Simulation summary

* CdZnSe2 [R3m]: GGA-PBE calculated direct gap Eg,dir 0.622 eV; vs lab value: CdZnSe2 (alloy, F-43m): band gap 2.1 eV (experimental value quoted from Adachi's 2009 compilation)
* GeC [R-3m]: GLLB-SC calculated direct gap Eg,dir 2.044 eV